Calculated properties

PET-OMat-S (machine-learned potential) run on V₂Ag₂C (R3̄m, #166) finished: elastic constant C44 = 38.71 GPa, Poisson's ratio (Hill average) = 0.309, longitudinal speed of sound in a polycrystal = 4.870 km/s, transverse speed of sound in a polycrystal = 2.558 km/s, elastic Debye temperature = 354.8 K
EAM (force field) run on Pd₅AuCu₂ (I4/mmm, #139) finished: elastic constant C44 = 70.06 GPa, Poisson's ratio (Hill average) = 0.374, longitudinal speed of sound in a polycrystal = 4.342 km/s, transverse speed of sound in a polycrystal = 1.950 km/s, elastic Debye temperature = 269.4 K
DFT-HSE06 run on Ir₂CuGa (Fm3̄m, #225) finished: elastic constant C44 = 137.1 GPa, Poisson's ratio (Hill average) = 0.313, longitudinal speed of sound in a polycrystal = 4.944 km/s, transverse speed of sound in a polycrystal = 2.578 km/s, elastic Debye temperature = 362.3 K
MACE-MPA-0 (machine-learned potential) run on CrAg₈ (I4/mmm, #139) finished: elastic constant C44 = 45.69 GPa, Poisson's ratio (Hill average) = 0.350, longitudinal speed of sound in a polycrystal = 3.658 km/s, transverse speed of sound in a polycrystal = 1.759 km/s, elastic Debye temperature = 225.0 K
PET-OMat-S (machine-learned potential) run on HfPdCoSi₂ (I4̄m2, #119) finished: elastic constant C44 = 74.34 GPa, Poisson's ratio (Hill average) = 0.312, longitudinal speed of sound in a polycrystal = 5.464 km/s, transverse speed of sound in a polycrystal = 2.857 km/s, elastic Debye temperature = 389.4 K
MACE-MPA-0 (machine-learned potential) run on MgHfGa₆ (P4/mmm, #123) finished: elastic constant C44 = 26.28 GPa, Poisson's ratio (Hill average) = 0.356, longitudinal speed of sound in a polycrystal = 3.845 km/s, transverse speed of sound in a polycrystal = 1.816 km/s, elastic Debye temperature = 233.8 K
PET-OMat-S (machine-learned potential) run on AgCu₂GaS₄ (I4̄2m, #121) finished: elastic constant C44 = 23.55 GPa, Poisson's ratio (Hill average) = 0.386
PET-OMAD-S (machine-learned potential) run on B8 baria finished: elastic constant C44 = 24.41 GPa, Poisson's ratio (Hill average) = 0.326, longitudinal speed of sound in a polycrystal = 4.149 km/s, transverse speed of sound in a polycrystal = 2.110 km/s, elastic Debye temperature = 258.7 K; vs measured: BaO (Fm-3m): Poisson's ratio 0.297 (isotropic average of measured elastic constants); BaO (rock salt, Fm-3m): longitudinal speed of sound 4.528 km/s (296 K, adiabatic, Hill average of single-crystal constants, ultrasonic pulse), transverse speed of sound 2.43 km/s (polycrystal), Debye temperature 290.9 K (298 K, from elastic constants, Hill average of single-crystal elastic constants, ultrasonic pulse)
rigid-ion Morse (force field) run on Sr3Ti2SnO9 (P-3m1) finished: elastic constant C44 = 85.93 GPa, Poisson's ratio (Hill average) = 0.260, longitudinal speed of sound in a polycrystal = 7.250 km/s, transverse speed of sound in a polycrystal = 4.132 km/s, elastic Debye temperature = 588.9 K
DFT-HSE06 run on BaCo₂Sb₂ (I4/mmm, #139) (remark: doubtful: it relaxed to a cell whose proportions differ from the given one's by over 8%) finished: elastic constant C44 = -8.55 GPa, largest spin moment on one atom = 2.008 μB
MACE-MPA-0+D3(BJ) (machine-learned potential) run on LaPtI (P-3m1) finished: elastic constant C44 = 8.53 GPa, Poisson's ratio (Hill average) = 0.349
SevenNet-0 (machine-learned potential) run on TiNbAu (P4/nmm, #129) finished: elastic constant C44 = 30.19 GPa, Poisson's ratio (Hill average) = 0.426, longitudinal speed of sound in a polycrystal = 4.142 km/s, transverse speed of sound in a polycrystal = 1.491 km/s, elastic Debye temperature = 193.9 K
SevenNet-0 (machine-learned potential) run on Zr3Ta3SiAs2 (P-62m) finished: elastic constant C44 = 42.05 GPa, Poisson's ratio (Hill average) = 0.393, longitudinal speed of sound in a polycrystal = 4.448 km/s, transverse speed of sound in a polycrystal = 1.865 km/s, elastic Debye temperature = 237.8 K
DFT-PBEsol run on FeCuS (P4/nmm, #129) finished: elastic constant C44 = 5.50 GPa
PET-OMat-S+D3(BJ) (machine-learned potential) run on Cd₃Ga₃Te₂SeI₃ (P31m, #157) finished: elastic constant C44 = 8.92 GPa, Poisson's ratio (Hill average) = 0.264
SevenNet-0 (machine-learned potential) run on Pd₃Ni₃GeSi₂ (P6̄, #174) finished: elastic constant C44 = 48.26 GPa, Poisson's ratio (Hill average) = 0.391, longitudinal speed of sound in a polycrystal = 5.140 km/s, transverse speed of sound in a polycrystal = 2.177 km/s, elastic Debye temperature = 311.1 K